Computed values

anorpiment (As₂S₃) [P1̄], Sb dopant on a S site (site 5 of 6), 1 out of 24
functional: HSE06+D3(BJ)
calculated largest spacing between adjacent energy levels near the Fermi level: 1.363 eV
calculated E_LUMO − E_HOMO: 1.363 eV
total magnetization of the cell: 1 Bohr magnetons
largest on-site spin moment: 0.394 Bohr magnetons
measured: undoped As2S3 (amorphous): optical gap 2.27 eV

SrSnO₃ [Imma], Si dopant on a Sn site, doped with 25% silicon
functional: B3LYP+SOC
calculated largest spacing between adjacent energy levels near the Fermi level: 3.377 eV
calculated E_LUMO − E_HOMO: 3.377 eV
measured: undoped SrSnO3 (Pnma): band gap 4.0 eV (approximate value)

La₄Y₂O₉ [Cm], neutral vacancy on the La sublattice (site 1 of 4), cell size N_atoms = 30
functional: DFT (PBEsol)
calculated largest spacing between adjacent energy levels near the Fermi level: 3.549 eV
calculated E_LUMO − E_HOMO: 0.000 eV

Ag2TeS3 [Cc]
functional: DFT (r2SCAN)
calculated largest spacing between adjacent energy levels near the Fermi level: 1.575 eV
calculated E_LUMO − E_HOMO: 1.575 eV

rutile MgF₂
functional: evGW0@r2SCAN
calculated largest spacing between adjacent energy levels near the Fermi level: 12.20 eV
calculated E_LUMO − E_HOMO: 12.20 eV
measured: band gap 12.0 eV

Ta₃NbO₁₀ [Cm], N dopant on an O site (site 8 of 8), doped with 5% nitrogen
functional: DFT (r2SCAN)
calculated largest spacing between adjacent energy levels near the Fermi level: 1.623 eV
calculated E_LUMO − E_HOMO: 1.623 eV

In₇GaSe₆S₂ [P3m1]
functional: r2SCAN+D3(BJ)
calculated largest spacing between adjacent energy levels near the Fermi level: 0.889 eV
calculated E_LUMO − E_HOMO: 0.889 eV

ScCuHfSe4 [Imma], Ag substituting for Cu, 1 in 4
functional: SCAN0
calculated largest spacing between adjacent energy levels near the Fermi level: 1.600 eV
calculated E_LUMO − E_HOMO: 1.600 eV

HgS [Pmn2₁]
functional: rev-vdW-DF2
calculated largest spacing between adjacent energy levels near the Fermi level: 0.509 eV
calculated E_LUMO − E_HOMO: 0.509 eV
measured: HgS (P3121): band gap 2.1 eV (red form)

Cd₂₆FeS₂₇ [Fm3̄m]
functional: hybrid DFT (HSE06)
remark: doubtful: a hybrid seldom loses a moment, so this one has probably kept a false state from its start
calculated largest spacing between adjacent energy levels near the Fermi level: 1.926 eV
calculated E_LUMO − E_HOMO: 1.926 eV
largest on-site spin moment: 0.000 Bohr magnetons

Fr₂LaAgBr₆ [Fm3̄m], neutral La self-interstitial, cell size N_atoms = 40
functional: r2SCAN+D3(BJ)
calculated largest spacing between adjacent energy levels near the Fermi level: 2.502 eV
calculated E_LUMO − E_HOMO: 0.491 eV

In₄Al₃As₄Sb₃ [Imm2], neutral Sb-on-As antisite defect (site 1 of 4), cell size N_atoms = 28
functional: hybrid DFT (HSE06)
calculated largest spacing between adjacent energy levels near the Fermi level: 0.829 eV
calculated E_LUMO − E_HOMO: 0.829 eV

La₂Zr₂O₇ [Fd3̄m], Br dopant on an O site (next to 4 La), 1 out of 28
functional: hybrid DFT (HSE06)
calculated largest spacing between adjacent energy levels near the Fermi level: 4.084 eV
calculated E_LUMO − E_HOMO: 1.290 eV
total magnetization of the cell: 1 Bohr magnetons
largest on-site spin moment: 0.079 Bohr magnetons

2H-CuAlO₂ [P6₃/mmc], Co dopant on an Al site, 1 out of 8
functional: HISS
calculated largest spacing between adjacent energy levels near the Fermi level: 3.452 eV
calculated E_LUMO − E_HOMO: 3.452 eV

Hf₂ZrTi₂S₁₀ [P3̄m1], neutral F interstitial defect, cell size N_atoms = 45
functional: r2SCAN+D3(BJ)
calculated largest spacing between adjacent energy levels near the Fermi level: 0.259 eV
calculated E_LUMO − E_HOMO: 0.000 eV

AgCN₄H₄ [P1̄], neutral vacancy on the H sublattice (site 4 of 4), cell size N_atoms = 40
functional: r2SCAN+D3(BJ)
calculated largest spacing between adjacent energy levels near the Fermi level: 2.057 eV
calculated E_LUMO − E_HOMO: 2.057 eV

Na₂AcYSe₄ [P2/m]
functional: hybrid DFT (HSE06)
calculated largest spacing between adjacent energy levels near the Fermi level: 2.933 eV
calculated E_LUMO − E_HOMO: 2.933 eV

CaIn₂TiO₆ [R3], Hg dopant on an In site (site 2 of 2), 1 out of 14
functional: DFT (r2SCAN)
remark: doubtful: the cell's symmetry or starting geometry may have kept it from a lower structure
calculated largest spacing between adjacent energy levels near the Fermi level: 2.805 eV
calculated E_LUMO − E_HOMO: 0.000 eV

RbLiPdF6 [P312], neutral F vacancy, 27-atom cell
functional: DFT (r2SCAN)
calculated largest spacing between adjacent energy levels near the Fermi level: 1.812 eV
calculated E_LUMO − E_HOMO: 1.812 eV

wurtzite-stannite Cu₂ZnGeS₄ [Pmn2₁], Bi dopant on a S site (site 1 of 3), 1 out of 16
functional: RS-DDH
calculated largest spacing between adjacent energy levels near the Fermi level: 0.710 eV
calculated E_LUMO − E_HOMO: 0.710 eV
total magnetization of the cell: 1 Bohr magnetons
largest on-site spin moment: 0.220 Bohr magnetons
measured: undoped Cu2ZnGeS4 (wurtz-stannite, Pmn21): band gap 2.25 eV (direct)

MnPt₃O₆ [Cmmm]
functional: HISS
remark: not the ground state
calculated largest spacing between adjacent energy levels near the Fermi level: 1.749 eV
calculated E_LUMO − E_HOMO: 1.749 eV
largest on-site spin moment: 4.507 Bohr magnetons

Zr₂FePtSb₂ [I4̄2d], neutral vacancy on the Pt sublattice, cell size N_atoms = 24
functional: SCAN
calculated largest spacing between adjacent energy levels near the Fermi level: 0.732 eV
calculated E_LUMO − E_HOMO: 0.732 eV

UCu₂P₂O₁₀ [C2/m], Se dopant on an O site (site 4 of 4), 1 out of 20
functional: r2SCANh
remark: doubtful
calculated largest spacing between adjacent energy levels near the Fermi level: 1.482 eV

BaSe₃ [Cmcm], P dopant on a Se site (5-fold site), 1 out of 24
functional: DD-RSH-CAM
calculated largest spacing between adjacent energy levels near the Fermi level: 1.415 eV
calculated E_LUMO − E_HOMO: 1.415 eV
total magnetization of the cell: 1 Bohr magnetons
largest on-site spin moment: 0.331 Bohr magnetons
measured: undoped BaSe3 (P-421m): band gap 1.6 eV (powder, optical absorption edge)